Simulation summary

crystal  space group  system  method  remark  result  experimental value
Tm3Mg4Ag2  P-62m, No. 189  -  PBE  4f moments left out  net magnetic moment μ 0.00 μB per atom  -
HfMnSb2  P-3m1, No. 164  transition: Curie  PBE linear response, mean field  -  linear-response mean-field estimate of the Curie point 385 K  -
B3 magnesium telluride  -  -  PBE  -  ρ_calc 3.66 g/cc; E_hull (compound itself excluded from the hull) 1 meV atom⁻¹; energy of cohesion 2.84 eV per atom  MgTe (phase not stated): cohesive energy 2.86 eV per atom (heats of formation); MgTe (wurtzite, P63mc): density 3.86 g/cm³ (calculated (X-ray) density)
Cu2CdO2  P4_12_12, No. 92  -  HSE06  -  calculated electronic band gap 1.30 eV  -
AlOCl (aluminum oxide chloride)  Pca2_1, No. 29  -  HSE06+D3  -  calculated smallest direct band-gap energy Eg,dir 5.69 eV; ρ_calc 2.38 g/cc; E_hull (compound itself excluded from the hull) 63 meV atom⁻¹  AlOCl (Pmmn): density 2.6 g/cm³ (powder, X-ray density, X-ray diffraction)
Mn2Pd5Ge  P4/mmm  -  PBE  -  net magnetic moment μ 0.03 μB per atom  -
Ni2OsIr3  P4/mmm, No. 123  -  r2SCAN  -  G 175 GPa; Young's modulus 441 GPa  -
VNiAs2  Pnma, No. 62  -  r2SCAN  -  calculated electronic band gap 0.00 eV  -
TlCl (thallous chloride)  P-6m2, No. 187  -  r2SCAN  -  V/N 33.1 A^3/atom  TlCl (Pm-3m): volume 29.68 Å³/atom (diffraction)
KNiP3O9  R3  -  PBE  -  ΔHf -2.00 eV per atom  -
RbCaSb  P4/nmm, No. 129  -  HSE06  -  calculated electronic band gap 2.24 eV  -
Nb3SiTe6  Pc, No. 7  -  r²SCAN+rVV10  -  ρ_calc 6.77 g/cc; E_hull (compound itself excluded from the hull) 2 meV atom⁻¹; energy of cohesion 4.58 eV per atom; electronic density of states at the Fermi level N(EF) 0.36 per eV per atom  Nb3SiTe6 (orthorhombic, Pnma): density 6.991 g/cm³ (single crystal, calculated from X-ray cell)
LaBiO2Te  Cmcm, No. 63  -  r²SCAN+rVV10  -  ρ_calc 8.02 g/cc; E_hull (compound itself excluded from the hull) 18 meV atom⁻¹; energy of cohesion 5.17 eV per atom  -
Ni5SiSe2  I4/mmm, No. 139  -  r²SCAN+rVV10  -  ΔHf -0.42 eV per atom  -
UOsSi  Pnma  -  r2SCAN  -  site magnetic moment (max.) 1.72 μB; magnetic polarization J 0.00 T; absolute value of the spin polarization at EF 0.0 %; ferromagnetic stabilization energy relative to the lowest competing magnetic order -36 meV per magnetic atom  -
Fe2Co  I4/mmm, No. 139  double counting: fixed, kelvin: 1200  PBEsol+DMFT at 1200 K with a fixed double counting  -  magnetic-ion PDOS normalized to the total DOS at the poorer DMFT gap edge (0 when the gap is absent or determined by a wide band) 0.0 %  -
ZrCo4P2  P42/mnm  -  r2SCAN  -  G 110 GPa; Young's modulus 279 GPa  -
Ni4BH3  C2/m  -  r2SCAN  -  ΔHf -0.02 eV per atom  -
GeO2 (germanium oxide)  R3, No. 146  -  HSE06  -  calculated smallest direct band-gap energy Eg,dir 5.84 eV; ρ_calc 3.19 g/cc  GeO2 (phase not stated): density 4.25 g/cm³; GeO2 (rutile, P42/mnm): band gap 4.68 eV
MnOF  Pna21  -  r²SCAN+U  -  net magnetic moment μ 1.33 μB per atom  -
Y2Ni2Ga  Immm, No. 71  -  r2SCAN  -  ΔHf -0.55 eV per atom  -
U2Ti3Si4  P2_1/c, No. 14  -  r2SCAN  the magnetic order is undecided  net magnetic moment μ 0.05 μB per atom  -
CaPtO3  Cmcm, No. 63  -  vdW-DF3-opt2  -  ΔHf -1.80 eV per atom  -
RbCuHfS3  Cmcm  -  r²SCAN+rVV10  -  calculated electronic band gap 0.96 eV  band gap 1.7 eV (powder, diffuse reflectance)